At the PBEsol+U level, LaMn2GeSi in I4mm shows a computed band gap of 0.00 eV.
At the DFT-HSE06 level, CuAgHgSnSe4 in I-4 shows a computed band gap of 0.35 eV.
According to B3PW91, HgMg3Pb2S6 in P3m1 has a computed band gap of 2.51 eV.
According to SCAN, Al3InNSb3 in R3m has a computed band gap of 0.00 eV.
At the HSE06+D3 level, Br6Cu2Te in R-3 (uniaxially strained by -1.2% along [1-100]) shows a computed band gap of 2.49 eV.
At the DFT-HSE06 level, AsGe2P2SbZn2 in P1 (under biaxial strain of +2.4% in the (001) plane, other dimensions fixed) shows a computed band gap of 0.93 eV.
At the mTASK level, Li2H4O2BrI in Pmm2 (+1% uniaxial strain along [001]) shows a computed band gap of 7.11 eV.
At the DFT-PBEsol level, AsHfSb in P4/nmm shows a computed band gap of 0.00 eV.
According to DD-RSH-CAM, AgAlS3SeZn2 in Cm has a computed band gap of 3.47 eV.
According to DD-r2SCANH, CaHgP2Sr in Cmc21 has a computed band gap of 1.32 eV.
At the DFT-PBEsol level, Br2Cl4Cs2Te in I4/mmm shows a computed band gap of 2.16 eV.
At the GW (G0W0 from HSE06) level, Mg2O6SrTe in R-3 shows a computed band gap of 6.27 eV.
At the HISS level, Al5HfNi in P4/mmm shows a computed band gap of 0.00 eV.
According to DFT (LDA), Al6AsP3Sb2 in P3m1 (remark: doubtful: the gap is so narrow that the bands may be crossed or inverted) has a computed band gap of 0.09 eV.
At the DFT-HSE06 level, Bi2SSn2Te4 in P-3m1 shows a computed band gap of 0.67 eV.
According to PBEsol+DMFT, rhombohedral BiFeO3 in R3c has a computed band gap of 2.96 eV.
At the DFT (LDA) level, Ge3Si7 in I-4m2 shows a computed band gap of 0.33 eV. When Si0.7Ge0.3 (alloy, amorphous) is measured, the optical gap is 1.5 eV (film, hydrogenated (a-SiGe:H), Tauc plot).
According to DD-PBE0, N2SiSr in I-42d (at the lattice parameters of SrGeN2) has a computed band gap of 4.70 eV. As measured, unstrained N2SiSr (P21/c) has an optical gap of 4.2 eV (roughly, at an unstated temperature).
According to DFT-PBEsol, IrMgPbSc in F-43m (remark: doubtful: the gap is so narrow that the bands may be crossed or inverted) has a computed band gap of 0.12 eV.
According to DFT (LDA), KSrRhF6 in P312 (+1% biaxial strain in the (11-20) plane) has a computed band gap of 1.84 eV.
At the DFT-HSE06 level, stannous chloride in P212121 (at the lattice parameters of GeCl2) shows a computed band gap of 3.28 eV. When unstrained SnCl2 (Pnma) is measured, the band gap is 3.9 eV (300 K, diffuse reflectance).
According to HISS, Zr2MoPd in P4/mmm has a computed band gap of 0.00 eV.
At the evGW0@PBEsol level, barium hexafluoropalladate in Fm-3m shows a computed band gap of 6.82 eV.
At the HISS+SOC level, BaBi2O6Zr in R-3 (at p = 4.5 GPa) shows a computed band gap of 3.89 eV.
According to WC, Tl2WO4 in I-42m has a computed band gap of 2.55 eV.
According to DFT-PBEsol, NbRh5 in Cmmm has a computed band gap of 0.00 eV.
According to PBE0-1/3, Mg2PbS2Se2Sn in Cm (+2% strain along [001], no Poisson relaxation) has a computed band gap of 2.57 eV.
According to PBEsol0+SOC, Mg2STe3Zn2 in Pmm2 (at the lattice parameters of Mg2Cd2STe3) has a computed band gap of 2.34 eV.
According to HISS, AlInN7Sc5 in R3m has a computed band gap of 2.17 eV.
At the DD-r2SCANH level, MgS4Zn3 in P-43m shows a computed band gap of 4.13 eV. When Zn0.75Mg0.25S (alloy, P63mc) is measured, the band gap is 3.95 eV (film, 300 K, optical transmission).
According to LDA (VWN), TiPt2 in I4/mmm (on the lattice of HfPt2) has a computed band gap of 0.00 eV.
At the PBEsol+D3(BJ) level, Ag4As2Sr in R-3m shows a computed band gap of 0.00 eV.